| Compound | Symmetry | Case | Method | Remark | Volume [Å³ per atom] | experimental value |
|---|---|---|---|---|---|---|
| BeCd3S4 | I-42m | -1% uniaxial strain along [110] | PET-OMAD-S (machine-learned potential) | - | 21.4 | - |
| Al$_{5}$Sn$_{2}$ | C2/m | - | PET-OMAD-S (machine-learned potential) | - | 19.8 | - |
| AgCo$_{4}$ | I4/m | - | EAM (force field) | - | 12.6 | - |
| LiGaSnSe$_{4}$ | Ama2 | - | r2SCAN | - | 26.4 | - |
| PdAgZnAl | F-43m | - | PET-OMat-S (machine-learned potential) | - | 15.3 | - |
| Ba$_{3}$SrFe$_{2}$Se$_{9}$ | P3m1 | P = 3 GPa | HSE12s | not the ground state | 27.8 | - |
| Zr2CoRh | Cmmm | - | MACE-MPA-0 (machine-learned potential) | - | 17.2 | - |
| MgHgTe$_{2}$ | Pmn2$_{1}$ | -0.75% strain applied along the [010] axis | HSE06 | - | 34.4 | - |
| GeSi$_{5}$ | P3m1 | - | r2SCAN | - | 20.5 | - |
| C$_{6}$H$_{4}$Br$_{2}$O$_{2}$S | Pc | - | rVV10 | - | 13.3 | - |
| Al$_{2}$PSb | I-42d | -1.6% strain applied along the [100] axis | HSE06 | - | 24.3 | - |
| LiAlSnPbO6 | R3 | - | mBEEF | - | 11.3 | - |
| Sc$_{2}$Co$_{4}$SnGe | P4/nmm | - | PET-OMat-S (machine-learned potential) | - | 14.1 | - |
| Ge$_{4}$SiC | P3m1 | (0001) in-plane biaxial strain of -2% | PBEsol | - | 17.9 | - |
| ZnHg$_{4}$Se$_{2}$Te$_{3}$ | I-4m2 | (001) in-plane biaxial strain of +0.5% | r2SCAN | - | 31.8 | - |
| La$_{6}$In$_{2}$C | Fm-3m | P = 1.5 GPa | r2SCAN | - | 29.6 | - |
| KNbO3 | P4mm | +1% biaxial strain in the (110) plane | r2SCAN | - | 13.2 | unstrained KNbO3 (P4mm): volume = 12.98 Å³/atom (diffraction) |
| Sc6TeO4 | C2/m | - | PBEsol | - | 14.2 | - |
| Se | P2$_{1}$ | - | HSE06+D3(BJ) | - | 26.0 | Se (P21/c): volume = 29.81 Å³/atom (299 K, diffraction) |
| In3Al2BAs6 | P3m1 | - | PBEsol | - | 24.0 | - |
| NaScAs$_{2}$O$_{7}$ | C2 | (001) in-plane biaxial strain of +2% | PBEsol | - | 13.5 | - |
| TiPt$_{3}$Se$_{6}$Te$_{2}$ | P3m1 | - | rev-vdW-DF2 | - | 22.3 | - |
| Pt$_{3}$In | I4/mmm | +0.8% strain applied along the [110] axis | PBEsol | - | 16.1 | unstrained Pt3In (Pm-3m): volume = 15.86 Å³/atom (diffraction) |
| MnRu$_{3}$Co$_{2}$ | Amm2 | - | SevenNet-l3i5 (machine-learned potential) | - | 12.7 | - |
| Cr$_{3}$Pt$_{12}$Al | P4/mmm | - | r2SCAN | - | 14.8 | - |
| GeSi$_{12}$C | R3m | (0001) in-plane biaxial strain of +1.5% | r2SCAN | - | 19.4 | - |
| Cs$_{2}$K$_{2}$Zn$_{4}$Sb$_{3}$P | Cm | - | SevenNet-0+D3(BJ) (machine-learned potential) | - | 30.7 | - |
| AuGaS$_{2}$ | P4$_{2}$/m | - | PET-OMat-S (machine-learned potential) | - | 32.3 | - |
| Rh$_{3}$Li$_{2}$ | R-3m | - | MACE-MPA-0 (machine-learned potential) | - | 14.6 | - |
| CaPt2AlSi | P4/nmm | - | r2SCAN | - | 17.9 | - |
| HfSHCl | R3m | - | rVV10 | - | 17.0 | - |
| Ti$_{2}$CrIr$_{2}$NiAl$_{2}$ | P-4m2 | - | PET-OMat-S (machine-learned potential) | - | 13.8 | - |